Calculated properties

With r²SCAN+SOC, we obtain for BPSe₄ [I-4] a hole-band spin splitting of 27 meV, a spin-splitting coefficient αVB of 0.42 eV Å, a magnitude of the conduction-band spin splitting of 0.00 meV and a conduction-band spin-splitting constant α of 0.07 eV Å.
Calculations on Cl₆K₂Pu [P-1] with r²SCAN+rVV10 yield a Pu-site μ_spin magnitude (incl. SOC) of 3.66 Bohr magnetons and a total spin magnetic moment with spin-orbit coupling of 3.85 μB per formula unit.
Calculations on ordered Ta₀.₁Nb₀.₉ [P4/mmm] with DFT-r2SCAN yield a N(EF) with SOC of 1.39 per eV per atom and a cohesive energy including spin-orbit coupling of 6.47 eV per atom.
With r²SCAN+U+rVV10, we obtain for Tl2MoBr4Cl2 [C2/m] a Weiss temperature θW of -15 K.
Calculations on AgO₃Sr₂ [Immm] with DFT-r2SCAN yield a partial DOS of Ag 4d states at EF per eV and Ag atom of 0.22, a partial DOS of Sr 4d states at EF per eV and Sr atom of 0.009 and a partial DOS of O 2p states at EF per eV and O atom of 0.12.
With r²SCAN+rVV10, we obtain for CeRb₂S₄Sr [P2/m] an electron effective mass along b of 10 m0.
With r²SCAN shifted to the HSE06 gap, we obtain for SrLaGaO4 [Cmcm] an index of refraction along a at a wavelength of 589 nm of 2.00, an index of refraction along b at a wavelength of 589 nm of 2.05 and a refractive index for 589 nm light polarised parallel to the c-axis of 2.00. Experimentally, SrLaGaO4 (alloy, I4/mmm) has a refractive index of 2.0189 (in the basal plane, ellipsometry at 488 nm) and a refractive index of 2.053 (along c, ellipsometry at 488 nm).
With DFT-r2SCAN, we obtain for Nb₅RhTi₂ [Pbam] an average Ti Bader charge of 1.04 e, an average Nb Bader charge of -0.10 e and an average Rh Bader charge of -1.59 e.
Calculations on AgTe₃TlU [Cmcm] with DFT-HSE06 yield a computed direct gap Eg^dir of 1.64 eV.
Calculations on C16H14FeN6S4 [P-1] with r²SCAN+rVV10 yield a G-modulus of 7.0 GPa, an elastic modulus of 18.7 GPa, a ν of 0.33, a theoretical density of 1.63 g/cm³, a K of 17.0 GPa and a universal elastic anisotropy index of 4.5.
With DFT-r2SCAN, we obtain for Nb5Ga2Al [I4/mcm] a mean Nb Bader volume of 17.4 Å3, a mean Ga Bader volume of 16.8 Å3 and a mean Al Bader volume of 16.0 Å3.
With DFT-HSE06, we obtain for Na4FeO4 [P-1] a computed VBM–CBM gap of 2.5 eV.